First-principles data

crystal  space group  system  experimental value  functional  remark  result
orthorhombic TiSnO$_{4}$  No. 65  1/1 SL  -  DFT (LDA)  -  atomic volume 11 A^3/atom
cubic LaAlO$_{3}$  -  -  volume = 11.11 Å³/atom (diffraction)  MACE-MPA-0 (machine-learned potential)  -  atomic volume 11 A^3/atom
VTe$_{2}$  -  freestanding sheet  -  PBE+D3(BJ)  -  E$_{vac}$ − E$_{F}$ 4.5 eV
rhombohedral Bi$_{2}$ScAlO$_{6}$  No. 160  1/1 SL  -  DFT-r2SCAN  -  hole eff. mass (directional harmonic avg.) 1.536 m_e
orthorhombic PdNiGeSi  No. 25  -  -  DFT-r2SCAN  -  enthalpy of formation -0.3 eV atom⁻¹
ZrSnSe4  P3m1  -  -  PBE+D3(BJ)  -  electron effective mass m* 0.43 m_e
NbNI  -  freestanding sheet, 180°-twisted bilayer, I-on-N stacking  -  PBE+D3(BJ)  -  electronic density of states near the Fermi level (within about 0.2 eV) 0.566 states/eV per atom; interlayer binding energy of the bilayer 0.488 J/m^2
hexagonal SrTl$_{2}$  No. 194  -  -  PET-OMat-S (machine-learned potential)  -  enthalpy of formation -0.3 eV atom⁻¹
trigonal SnGeSe$_{4}$  No. 164  1/1 SL  -  r2SCAN+rVV10  -  electronic density of states near the Fermi level (within about 0.4 eV) 0.162 states/eV per atom
TiVGe2Si2  F222  1 + 1 superlattice  -  optB88-vdW  doubtful: it includes the strain energy of another functional's geometry  enthalpy of formation -0.3 eV atom⁻¹
BSb  -  freestanding sheet, two monolayers in the same orientation, antimony above boron  -  rev-vdW-DF2  -  lattice parameter along the a axis 3.702 angstrom; mean NN distance 2.213 angstrom; vertical height h between the lowest and highest atoms 3.667 angstrom; center-to-center interlayer distance 3.105 angstrom
orthorhombic MnNiAs  No. 25  -  -  PET-OMat-S (machine-learned potential)  -  atomic volume 13 A^3/atom
monoclinic SnGeTe$_{2}$  No. 8  -  -  DFT-PBE  -  enthalpy of formation -0.2 eV atom⁻¹
rhombohedral CdZnSeTe  No. 160  -  -  PET-OMat-S (machine-learned potential)  -  enthalpy of formation -0.6 eV atom⁻¹
monoclinic Hf$_{2}$Ti$_{2}$CN  No. 3  2/2 SL  -  PET-OMAD-S (machine-learned potential)  -  atomic volume 14 A^3/atom
hexagonal LaYSc$_{2}$O$_{6}$  No. 187  2/2 SL  -  MACE-MPA-0 (machine-learned potential)  -  Voigt–Reuss–Hill shear modulus 61.60 GPa; Young's modulus (Voigt–Reuss–Hill average) 161.3 GPa; ν$_{VRH}$ 0.309; polycrystalline longitudinal sound velocity 6.874 km/s; v$_{t}$ (polycrystal) 3.611 km/s; Debye temperature from elastic constants 492.6 K
tetragonal Al$_{2}$SbAs  No. 115  1/1 SL  -  MS2  -  incompressibility 66 GPa
Na2Zn3Te4  P-43m  -  -  DFT-PBE  -  hole eff. mass (directional harmonic avg.) 0.231 m_e
trigonal TaNbCN  No. 156  1/1 SL  -  DFT-PBEsol  -  crystallographic density D$_{x}$ 11.37 g cm⁻³; mean NN distance 2.228 angstrom; lattice parameter along the a axis 2.978 angstrom; c 5.702 angstrom; mean separation ⟨d⟩ between nitrogen and its 6 closest neighbors 2.242 angstrom; mean separation ⟨d⟩ between carbon and its 6 closest neighbors 2.225 angstrom
WSSe  -  freestanding sheet, bilayer, 0° twist, Se at the hollow site  -  LDA+SOC  doubtful  ionization potential 5.8 eV
tetragonal AgAlSeS  No. 81  2/2 SL  -  PET-OMAD-S (machine-learned potential)  -  enthalpy of formation -0.7 eV atom⁻¹
GeBiSbTe4  -  sheet  -  rev-vdW-DF2  -  lattice parameter along the a axis 4.272 angstrom; mean NN distance 3.000 angstrom; vertical height h between the lowest and highest atoms 11.23 angstrom
TiMoSiGe  P-6m2  2 + 2 superlattice  -  DFT-PBE  -  enthalpy of formation -0.3 eV atom⁻¹
SnSSe  -  freestanding sheet, 2L, parallel orientation, Se eclipsing Se  -  PET-MAD-S 1.6+D3(BJ) (machine-learned potential)  -  interlayer binding energy of the bilayer 0.280 J/m^2
CsLuSeS  P21/m  2 + 2 superlattice  -  DFT-PBEsol  -  hole eff. mass (directional harmonic avg.) 0.435 m_e
marcasite-type OsP$_{2}$  -  -  volume = 14.45 Å³/atom (120 K, diffraction)  DFT-PBEsol  -  atomic volume 15 A^3/atom
MoTe$_{2}$  -  freestanding sheet  -  HSE06@PBE  -  electron affinity χ 3.4 eV
L10 TiAl  -  1/1 SL  -  vdW-DF-cx  -  electronic density of states near the Fermi level (within about 0.4 eV) 0.864 states/eV per atom; orientationally averaged unscreened plasma frequency 4.932 eV; in-plane Drude plasma frequency 5.109 eV; c-axis Drude plasma frequency 4.559 eV; direction-averaged ρλ 8.736 10⁻¹⁶ Ω m²; (ρλ)_ab 8.115 10⁻¹⁶ Ω m²
ZnSiO3  C2/m  -  ZnSiO3 (C2/c): volume = 11.05 Å³/atom (diffraction)  revPBE  -  atomic volume 10 A^3/atom
InGaSSe  -  freestanding sheet, 180°-twisted bilayer, S-on-Se stacking  -  r2SCAN+D3(BJ)  doubtful  ionization potential 5.6 eV
tetragonal Hf$_{2}$PdZn  No. 123  -  -  MACE-MPA-0 (machine-learned potential)  -  atomic volume 18 A^3/atom
tetragonal Th$_{2}$N$_{2}$BrCl  No. 99  1/1 SL  -  PET-MAD-S 1.6 (machine-learned potential)  -  enthalpy of formation -2.4 eV atom⁻¹